{"compound": "Hf3TaPd2", "space_group": "P4mm", "method": "PET-OMat-S (machine-learned potential)", "remark": "without LO-TO splitting", "top optical phonon [cm-1]": 175}
{"compound": "CoPtCu", "space_group": "P4/nmm", "method": "HSE06", "remark": "without LO-TO splitting", "top optical phonon [cm-1]": 274}
{"compound": "ZrPtSi2", "space_group": "R-3m", "method": "HSEsol", "remark": "without LO-TO splitting", "top optical phonon [cm-1]": 359}
{"compound": "rhombohedral nickel carbide", "system": "+2% (10-10) biaxial strain", "method": "PBEsol", "remark": "without LO-TO splitting", "top optical phonon [cm-1]": 704}
{"compound": "Ca2OSe", "space_group": "I-42d", "method": "PET-OMat-S (machine-learned potential)", "remark": "without LO-TO splitting", "top optical phonon [cm-1]": 408}
{"compound": "BaLaCu2Sn2", "space_group": "P-3m1", "method": "PBEsol", "remark": "without LO-TO splitting", "top optical phonon [cm-1]": 165}
{"compound": "InAlSb2", "space_group": "P-4m2", "system": "+0.8% (001) biaxial strain", "method": "r2SCAN", "remark": "without LO-TO splitting", "top optical phonon [cm-1]": 318}
{"compound": "CaZrGeO5", "space_group": "C2/c", "system": "-1.6% (001) biaxial strain", "method": "r2SCAN", "remark": "without LO-TO splitting", "top optical phonon [cm-1]": 867}
{"compound": "Pd3Ag", "space_group": "Pm-3m", "system": "-1.5% biaxial strain in the (001) plane", "method": "PBEsol", "remark": "without LO-TO splitting", "top optical phonon [cm-1]": 227}
{"compound": "orthorhombic black phosphorus", "system": "shear strain of +1.5% between the [100] and [001] directions", "experiment": "unstrained P (orthorhombic A17 black phosphorus, Cmce): highest zone-centre phonon = 467 cm⁻¹ (Raman)", "method": "rVV10", "remark": "without LO-TO splitting", "top optical phonon [cm-1]": 453}
{"compound": "TiPt6Pd", "space_group": "P4/mmm", "system": "15 GPa", "method": "r2SCAN", "remark": "without LO-TO splitting", "top optical phonon [cm-1]": 225}
{"compound": "Fe2Si", "space_group": "P-3m1", "system": "+1% biaxial strain in the (0001) plane, other dimensions held", "method": "SevenNet-l3i5 (machine-learned potential)", "remark": "without LO-TO splitting", "top optical phonon [cm-1]": 330}
{"compound": "yttrium orthovanadate", "space_group": "I4_1/amd", "system": "shear strain of +3% between the [001] and [100] directions", "experiment": "unstrained YVO4 (I41/amd): highest zone-centre phonon = 891 cm⁻¹ (powder, FT-Raman)", "method": "HISS+SOC", "remark": "without LO-TO splitting", "top optical phonon [cm-1]": 972}
{"compound": "K2ThBr6", "space_group": "P-31m", "system": "under uniaxial strain of +2% in the [11-20] direction", "method": "PET-OMat-S+D3(BJ) (machine-learned potential)", "remark": "without LO-TO splitting", "top optical phonon [cm-1]": 175}
{"compound": "rock-salt gallium telluride", "space_group": "Fm-3m", "experiment": "GaTe (C2/m): highest zone-centre phonon = 284 cm⁻¹ (Raman scattering)", "method": "AM05", "remark": "without LO-TO splitting", "top optical phonon [cm-1]": 85}
{"compound": "CsHF", "space_group": "C2/m", "system": "4.5 GPa", "method": "PBEsol", "remark": "without LO-TO splitting", "top optical phonon [cm-1]": 3935}
{"compound": "Cs2MoF5", "space_group": "P4/mmm", "method": "HSE06", "remark": "not the ground state; without LO-TO splitting", "top optical phonon [cm-1]": 507}
{"compound": "Ca2AuAs", "space_group": "Fm-3m", "method": "PBEsol", "remark": "without LO-TO splitting", "top optical phonon [cm-1]": 195}
{"compound": "Hg3ZnSe4", "space_group": "I-42m", "method": "PBEsol", "remark": "without LO-TO splitting", "top optical phonon [cm-1]": 204}
{"compound": "RbAlO2", "space_group": "I-42d", "method": "MACE-MPA-0 (machine-learned potential)", "remark": "without LO-TO splitting", "top optical phonon [cm-1]": 845}
{"compound": "barium calcium tungstate", "space_group": "C2/m", "system": "under uniaxial strain of -2% in the [001] direction", "experiment": "unstrained Ba2CaWO6 (I4/m): highest zone-centre phonon = 834 cm⁻¹ (powder, Raman)", "method": "PBEsol", "remark": "without LO-TO splitting", "top optical phonon [cm-1]": 824}
{"compound": "Sc2AlN3", "space_group": "P2_1/m", "method": "r2SCAN", "remark": "without LO-TO splitting", "top optical phonon [cm-1]": 725}
{"compound": "Mg2Al2Te4Se", "space_group": "P-3m1", "method": "rVV10", "remark": "without LO-TO splitting", "top optical phonon [cm-1]": 389}
{"compound": "Rb5LiSOTe", "space_group": "P4mm", "method": "r2SCAN", "remark": "without LO-TO splitting", "top optical phonon [cm-1]": 776}